Computed values

We ran r²SCAN on ZrCdSeO6 (P312) (remark: without LO-TO splitting) and found that its highest Γ-point phonon frequency is 690 cm^-1.
When WMoAl2 (Pm) is calculated with GGA-PBEsol, the mean density of states in a window of roughly ±0.2 eV centred on E_F is 0.501 states/eV per atom, the Hill-averaged shear modulus G_H is 86.87 GPa, the E_VRH is 227.1 GPa, the direction-averaged Drude plasma frequency is 5.097 eV, the ρ_0λ averaged over transport directions is 10.78 10⁻¹⁶ Ω m² and the Poisson's ratio from the Hill-averaged bulk and shear moduli is 0.307.
When AlB2-type HfB2 (P6/mmm) is calculated with GGA-PBEsol, the mean density of states in a window of roughly ±0.4 eV centred on E_F is 0.095 states/eV per atom, the direction-averaged Drude plasma frequency is 4.671 eV, the intraband plasma frequency ω_p (E ∥ ab) is 4.752 eV, the Drude plasma energy ħω_p along the c axis is 4.504 eV, the ρ_0λ averaged over transport directions is 22.10 10⁻¹⁶ Ω m² and the ρλ figure of merit for basal-plane transport is 21.30 10⁻¹⁶ Ω m².
We ran PET-MAD-S 1.6+D3(BJ) (machine-learned potential) on ordered Cd0.25Hg0.75O (Pm) (-2% (010) biaxial strain) and found that its average volume per atom is 15 Å^3/atom.
When PtCo (Pmma) is calculated with PET-OMat-S (machine-learned potential) (remark: not the ground state), the bulk modulus K is 174 GPa.
When BeHg2Zn2Te5 (R3m) is calculated with DD-r2SCANH+SOC, the calculated minimum direct band gap is 0.935 eV.
When AuNa4IBrCl (P2/m) is calculated with DFT-LDA, the excess enthalpy over a mechanical mixture of P2/m Na4AuBr2Cl and P2/m Na4AuI2Cl is -2.848 meV/atom.
When Zn6CdS7 (R3m) is calculated with GGA-PBEsol (remark: without LO-TO splitting), the highest Γ-point phonon frequency is 345 cm^-1.
We ran HSE on Al5GaSb3As3 (P3m1) and found that its calculated VBM–CBM gap is 0.6 eV.
We ran r²SCAN on PbSi2 (P2/m) and found that its mean density of states in a window of roughly ±0.4 eV centred on E_F is 0.140 states/eV per atom.
When Ti3RhPt2 (P4/mmm) is calculated with GGA-PBEsol, the bulk modulus K is 214 GPa.
We ran r²SCAN on SnRbAs (P3m1) and found that its average volume per atom is 34 Å^3/atom.
When CaLi2 (Fd-3m) is calculated with PET-MAD-S 1.6 (machine-learned potential), the average volume per atom is 29 Å^3/atom. In experiments on it, the volume is 28.94 Å³/atom (diffraction).
We ran r²SCAN on Cd4PbSe5 (Imm2) and found that its calculated minimum direct band gap is 1.810 eV.
We ran r²SCAN on GaNi2Mn (P4/mmm) (constrained to the MnIr2Ga lattice) and found that its ⟨d_NN⟩ is 2.617 angstrom and its average of the 8 shortest interatomic distances from the Ni site is 2.617 angstrom.
When AgY2Ga (Fm-3m) is calculated with SCAN (remark: doubtful: it includes the strain energy of another functional's geometry), the E_f is -0.6 eV per atom.